Computed values

1. orthorhombic AgCNS, point defect Sn_S, 1 out of 8: SOGGA substitution energy 2.04 eV
2. calcium niobium oxide Ca2Nb2O7 in Fd-3m, point defect Ba_Nb, 1 out of 8: MS0 calculated width of the largest electronic gap close to E_F 1.962 eV, calculated HOMO-LUMO energy gap ΔE_HL 0.074 eV; vs lab value: undoped Ca2Nb2O7 (phase not stated): band gap = 4.3 eV (powder)
3. La4Si3 in I-43d, Ca substituting for La, 12.5% Ca: HSE density of states within about 0.4 eV of the Fermi energy 0.546 states/eV per atom
4. alpha-RuP4 in P21/c: GGA-PBEsol V/N 15.2 Å3/atom; vs lab value: RuP4 (P-1): volume = 15.44 Å³/atom (diffraction)
5. hafnium titanium tin sulfide HfTiSnS6 in Cm: HSE06+D3(BJ) absorption edge at α = 10 μm⁻¹ 2.189 eV, optical reflectance for 589 nm light 32.88 %, index of refraction n for 589 nm light 3.655, absorption index k at 589 nm 0.341, index of refraction n for 193 nm light 2.309, absorption index k at 193 nm 1.270
6. Hf4Zr3C2N5 in Cm: r2SCAN+D3(BJ) density of states within about 0.4 eV of the Fermi energy 0.263 states/eV per atom
7. γ-Ge3N4, point defect Ta_Ge (4-fold site), 1 out of 12: HSE (remark: doubtful: the run may have ended in a false, metastable or unconverged electronic or spin state) calculated HOMO-LUMO energy gap ΔE_HL 0.000 eV
8. Cd3HgS3Te in Pmm2: PET-MAD-S 1.6 (machine-learned potential) E_f -0.62 eV/atom
9. CrSbS3 in Pnma, (001) surface, 12.5 Å film: mBEEF electron affinity 4.41 eV
10. SrMg2Rh2 in I4/mmm: GGA-PBEsol density of states within about 0.4 eV of the Fermi energy 0.563 states/eV per atom
11. CuAlSSe in I212121: sX-LDA calculated width of the largest electronic gap close to E_F 2.679 eV, calculated HOMO-LUMO energy gap ΔE_HL 2.679 eV
12. (110) Cu2SnSSe2 surface in Cmc21, 17.6 Å thick: HISS ionisation energy 6.04 eV
13. Ta-W-Mo compound Ta3W2Mo in Cmmm, (010) surface plane, 13.6 Å thick: AM05 (remark: doubtful: it includes the strain energy of another functional's geometry) E_surf 3.26 J/m^2
14. InAl3PAs3 in Pmm2, point defect Zn_In, 1 out of 4: r²SCAN (remark: doubtful: the moment doesn't fit the electron count, so bands are partly filled on this k-mesh) net μ_spin per cell 0.638 μ_B, highest spin moment of any atom 0.072 μ_B
15. rhodium cobalt selenide Rh2CoSe6, (100) film, about 9 Å thick, orientation given in the ordered crystal's axes, with tellurium in place of the outermost selenium: GGA-PBEsol E_vac − E_F 4.56 eV
16. (110) Ge3C2 surface in Imm2, 11.4 Å thick: r²SCAN E_surf 1.71 J/m^2
17. Zr4SnPN2 in P-6m2: SevenNet-0 (machine-learned potential) (remark: without LO-TO splitting) highest phonon wavenumber at q = 0 (without LO–TO splitting) 399 1/cm
18. Mn-Fe-Pt compound MnFe2Pt in I4/mmm: r²SCAN (remark: not the ground state; doubtful: it includes the strain energy of another functional's geometry) E_f -0.17 eV/atom
19. copper niobium oxide CuNbO3 in P21/c: r²SCAN E_f -2.16 eV/atom
20. CsBr2 in I4/mmm, (110) surface, 6.9 Å film: GGA-PBEsol calculated electronic band gap 2.20 eV
21. Hf3Ti2In, (010) film, about 13 Å thick ({110} on the underlying tetragonal axes), with Zr for the outermost Ti: optPBE-vdW net magnetization 0.06 μ_B/atom
22. Hf3Ti3Si4 in Amm2: HSE (remark: doubtful: it includes the strain energy of another functional's geometry) E_f -0.80 eV/atom
23. ZrTiPd2Cu2In2 in P-4m2, Hf substituting for Zr, 1 in 4: r²SCAN cell parameter a 4.513 Å, lattice parameter c 6.435 Å, average of the 14 shortest interatomic distances from the doping site 2.971 Å, atomic volume change ΔΩ/Ω_0 -0.213 %
24. zirconium tantalum aluminum carbide Zr3Ta2AlC2 in P3m1: HSE density of states within about 0.4 eV of the Fermi energy 0.491 states/eV per atom
25. MoNi7 in Fm-3m, neutral Mo vacancy, 32-atom cell: r²SCAN density of states within about 0.4 eV of the Fermi energy 1.093 states/eV per atom, near-E_F spin polarization -51.48 %, net μ_spin per cell 12.09 μ_B, highest spin moment of any atom 0.966 μ_B
26. Y6Cu6Te2Se in P-62m: mBEEF (remark: doubtful: it includes the strain energy of another functional's geometry) E_f -0.84 eV/atom
27. magnesium beryllium selenide MgBeSe2 in I-42d, (110) surface plane, 6.0 Å thick: HSE electron affinity 3.14 eV
28. Sc2Rh5P2 in P4/mmm, neutral P-on-Rh antisite (14-fold site), 36-atom cell: r²SCAN density of states within about 0.4 eV of the Fermi energy 0.404 states/eV per atom
29. A-type La2O3, point defect Se_O (4-fold site), 1 out of 27: r²SCAN cell parameter a 4.009 Å, lattice parameter c 6.158 Å, average of the 4 shortest interatomic distances from the doping site 2.809 Å, atomic volume change ΔΩ/Ω_0 4.331 %
30. SnGe3O8 in P2/m, point defect Zr_Sn, 1 out of 4: HSE calculated width of the largest electronic gap close to E_F 3.478 eV, calculated HOMO-LUMO energy gap ΔE_HL 3.478 eV
31. titanium zinc antimonide Ti8ZnSb2 in P-1, neutral point defect v_Ti (site 3 of 4), 33 atoms/cell: optB88-vdW (remark: doubtful: the average over energy may be far from the value at the Fermi level itself, and can even change the other way) density of states within about 0.4 eV of the Fermi energy 1.200 states/eV per atom
32. Sc-Co-Cu compound Sc4CoCu3 in P4/mmm, (110) surface plane, 6.7 Å thick: HSE (remark: doubtful) E_vac − E_F 3.48 eV